NaLi4 [R-3m] was studied in DFT-LDA, where its calculated bandgap equals 0.00 eV.

Within HSE06 hybrid DFT, yttrium oxytungstate [P-421m] is found to have a calculated bandgap of 4.58 eV.

Within r2SCAN meta-GGA, B2PN [P3m1] is found to have a calculated bandgap of 0.64 eV.

TiMnAs [P-62m] was studied in r2SCAN meta-GGA, where its calculated bandgap equals 0.00 eV.

Ca3GeO5 [P4/nmm] was studied in HSE06 hybrid DFT, where its calculated bandgap equals 4.77 eV.

Sc3PbB [Pm-3m] was studied in r2SCAN+rVV10, where its calculated bandgap equals 0.00 eV.

Within HSE06 hybrid DFT, Tl2ZrS3 [P21/m] is found to have a calculated bandgap of 1.42 eV.

YPd3S4 [Pm-3n] was studied in r2SCAN+rVV10, where its calculated bandgap equals 0.00 eV.

Ti3Ru4PtGe2 [R-3m] was studied in r2SCAN meta-GGA, where its calculated bandgap equals 0.00 eV.

Th3O2N2Se [R-3m] was studied in r2SCAN+rVV10, where its calculated bandgap equals 2.27 eV.

Within HSE06 hybrid DFT, CoAuO2 [R-3m] is found to have a calculated bandgap of 1.41 eV.

BiCdSe2Br [Pnma] was studied in HSE06+D3, where its calculated bandgap equals 2.29 eV.

Within rev-vdW-DF2, yttrium oxyiodide [R-3m] is found to have a calculated bandgap of 2.06 eV.

CsRbO [R-3m] was studied in HSE06 hybrid DFT, where its calculated bandgap equals 1.71 eV.

Au5Ga [P63/mcm] was studied in r2SCAN meta-GGA, where its calculated bandgap equals 0.00 eV.

Within evGW0, K2MgCl4 [I4/mmm] is found to have a calculated bandgap of 8.67 eV.

Within r2SCAN meta-GGA, Ti4(CN2)N4 [Immm] is found to have a calculated bandgap of 0.00 eV.

GdScPd [P-62m] was studied in DFT (PBE), where its calculated bandgap equals 0.00 eV.

O3-NaScO2 [R-3m] was studied in DD-r2SCANH, where its calculated bandgap equals 7.26 eV.

Within DFT (PBEsol), tricopper silicide [Pmmn] is found to have a calculated bandgap of 0.00 eV.

Li2PbCl6 [P-31m] was studied in r2SCAN+rVV10, where its calculated bandgap equals 1.90 eV.

ThNiBC [P4/nmm] was studied in r2SCAN meta-GGA, where its calculated bandgap equals 0.00 eV.

Within HSE06 hybrid DFT, KLiS [P4/nmm] is found to have a calculated bandgap of 4.26 eV.

silver sulfide [P212121] was studied in HSE06 hybrid DFT, where its calculated bandgap equals 0.11 eV. Measurements on Ag2S (P21/c) find a band gap of 1.0 eV (300 K).

SrBiO2I [Cmcm] was studied in r2SCAN meta-GGA, where its calculated bandgap equals 3.34 eV.

Within r2SCAN meta-GGA, Na2BeF4 [Fddd] is found to have a calculated bandgap of 7.63 eV.

BaGa2Te4 [P4/nbm] was studied in HSE06 hybrid DFT, where its calculated bandgap equals 1.15 eV.

Within r2SCAN meta-GGA, Li3Cu5Ge4O12 [P2/m] is found to have a calculated bandgap of 1.53 eV.

Within HSE06 hybrid DFT, La2MoO6 [I-42m] is found to have a calculated bandgap of 5.01 eV. When La2MoO6 (I-42m) is measured, the band gap is 3.65 eV (powder, absorption edge from reflection spectrum).

Within DFT (PBE), BaAuSb [P63/mmc] is found to have a calculated bandgap of 0.00 eV.

Within HSE06 hybrid DFT, LiTlCl4 [P21/c] is found to have a calculated bandgap of 3.00 eV.

Within HSE06 hybrid DFT, NaBa3TaO6 [R-3c] is found to have a calculated bandgap of 4.93 eV.